LaSeO [I4/mmm] / PBEsol / formation enthalpy: -2.63 eV per atom
In2AlBSb4 [Amm2] / HSE06 / lowest optical-branch frequency at the BZ center (negative for an imaginary mode): 38.24 cm^-1
Pd-Ag-Al compound Pd2AgAl [P4/mmm] / PET-OMat-S (machine-learned potential) / VRH shear modulus G: 47.70 GPa / VRH-averaged elastic modulus E: 127.2 GPa / C11: 186.8 GPa / C12: 87.30 GPa / C13: 106.2 GPa / C33: 169.5 GPa
PtNiAl2 [Fm-3m] / HSE06 / volume per atom: 13.2 Å³ per atom
Ti-Ta-Cr-Mo compound Ti4Ta4CrMo [P-1], -1.2% equibiaxial strain in (001) / HSE06 / volume per atom: 16.5 Å³ per atom
GaAl2As3 (gallium aluminum arsenide) [P3m1], +1% equibiaxial strain in (10-10) / PET-MAD-S 1.6 (machine-learned potential) / volume per atom: 23.2 Å³ per atom
RbLaO2 (rubidium lanthanum oxide) [R-3m] / WC / volume per atom: 19.4 Å³ per atom; vs experiment: volume = 19.82 Å³/atom (diffraction)
GeClBr [C2/m], at 4 GPa / LDA / volume per atom: 22.8 Å³ per atom
BiAlO3 (bismuth aluminum oxide) [Cm] / PBEsol / lowest optical-branch frequency at the BZ center (negative for an imaginary mode): 75.88 cm^-1
Mo2RuRh3Si2 (molybdenum ruthenium rhodium silicide) [I4mm] / r2SCAN (remark: doubtful: the cell and its end members may not have kept one structure) / mixing energy relative to MoRu2Si and MoRh2Si in the P4/mmm structure: -19.68 meV/atom
AgZn2AlSe4 [I-42m] / PBEsol / C33: 82.12 GPa / C44: 32.02 GPa / Poisson's ratio νH in the Hill approximation: 0.336 / polycrystalline longitudinal sound velocity: 4.276 km s⁻¹ / transverse acoustic velocity vT in polycrystalline form: 2.127 km s⁻¹ / Debye temperature from elastic constants: 249.2 K
Cr-Pt-Ni compound CrPt2Ni [P4/mmm] / HSE03 / volume per atom: 14.1 Å³ per atom
RbK2TlBr4 [P2/m], +1.2% biaxial strain in the (001) plane / PBEsol (remark: without LO-TO splitting) / highest phonon wavenumber at q = 0 (without LO–TO splitting): 125 cm^-1
ordered Sn0.1Ge0.9 [R3m] / GFN1-xTB (tight binding) / theoretical energy gap: 0.00 eV; vs experiment: Sn0.1Ge0.9 (alloy, Fd-3m): smallest direct gap = 0.53 eV (film, 59 nm, 82 K, photovoltage spectroscopy)
AgAuBi2O4 (silver gold bismuth oxide) [C2/m] / r2SCAN / formation enthalpy: -0.80 eV per atom
ordered Sn0.25Si0.75 [P3m1], +0.75% equibiaxial strain in (0001) / HSE06 (remark: doubtful) / theoretical energy gap: 0.59 eV